tetragonal TiSnO₃ by r2SCAN+U => bulk modulus B 75 GPa; vs lab value: TiSnO3 (R-3): bulk modulus 23 GPa (synchrotron powder diffraction in a diamond anvil cell to 19 GPa)
Si₂S₃ [R3̄, No. 148] by r2SCAN+rVV10 => bulk modulus B 25 GPa
ordered ZnZr₀.₇₅Ti₀.₂₅N₂ [P3m1, No. 156] by r2SCAN meta-GGA => bulk modulus B 191 GPa
TiSb [P6₃/mmc, No. 194] by r2SCAN meta-GGA => bulk modulus B 86 GPa
BaAl3 [Cmcm] by r2SCAN meta-GGA => bulk modulus B 48 GPa
CuMnPt₂O₆ [Cmmm, No. 65] by r2SCAN+U => bulk modulus B 209 GPa
Cs2Ag3 [Immm] by DFT (PBEsol) => bulk modulus B 23 GPa
NiPt₃S₄ [P4₂/m, No. 84] by r2SCAN meta-GGA => bulk modulus B 157 GPa
Nd₂BiO₂ [Cmce, No. 64] by r2SCAN+rVV10 => bulk modulus B 63 GPa
Ti₃WO [P4/mmm, No. 123] by r2SCAN meta-GGA => bulk modulus B 170 GPa
tetragonal BiOI [P4/nmm, No. 129] by r2SCAN+rVV10 => bulk modulus B 37 GPa
Zn₂SiO₄ [Fd3̄m, No. 227] by r2SCAN meta-GGA => bulk modulus B 211 GPa
Mg5Ag2Sb4 [I-4] by r2SCAN meta-GGA => bulk modulus B 44 GPa
Y2ScAlN [P4/mmm] by r2SCAN meta-GGA => bulk modulus B 99 GPa
RbCu2I2Br [Imm2] by r2SCAN+rVV10 => bulk modulus B 28 GPa
triclinic WO₃ [P1̄, No. 2] by r2SCAN meta-GGA => bulk modulus B 42 GPa; vs lab value: WO3 (P21/c): bulk modulus 27 GPa
Hg2CdZnSe4 [P-42m] by r2SCAN meta-GGA => bulk modulus B 54 GPa
NaInSn₂P₄ [I4̄, No. 82] by r2SCAN meta-GGA => bulk modulus B 55 GPa
K2Mg3Te4 [P1] by r2SCAN+rVV10 => bulk modulus B 19 GPa
La₂Te₅ [Cmcm, No. 63] by r2SCAN+rVV10 => bulk modulus B 47 GPa
Ge₄SiO₄Se₆ [I4̄, No. 82] by r2SCAN meta-GGA => bulk modulus B 12 GPa
Pt4Ge3Sb2Te3 [R3] by r2SCAN+rVV10 => bulk modulus B 125 GPa
Ti₂GeN [P6₃/mmc, No. 194] by r2SCAN meta-GGA => bulk modulus B 180 GPa
AuTaO₃ [C2/m, No. 12] by r2SCAN meta-GGA => bulk modulus B 78 GPa
RbNbS2 [P-6m2] by r2SCAN+rVV10 => bulk modulus B 79 GPa
Cu₂ZnGaSi₂P₃S₃ [P3₁, No. 144] by r2SCAN+rVV10 => bulk modulus B 94 GPa
BaTiO(BO₃)F [P1, No. 1] by r2SCAN meta-GGA => bulk modulus B 67 GPa
ordered Cd₀.₅Zn₀.₅As₂ [P4₁, No. 76] by r2SCAN+rVV10 => bulk modulus B 58 GPa
YScTe2Se2 [C2/c] by r2SCAN meta-GGA => bulk modulus B 41 GPa
SiC₂ [P4₂/mmc, No. 131] by r2SCAN meta-GGA => bulk modulus B 150 GPa
Ag₂BeSiO₄ [I4̄, No. 82] by DFT (PBEsol) => bulk modulus B 141 GPa
Li₃Be₃As₂P [P4/nmm, No. 129] by r2SCAN meta-GGA => bulk modulus B 59 GPa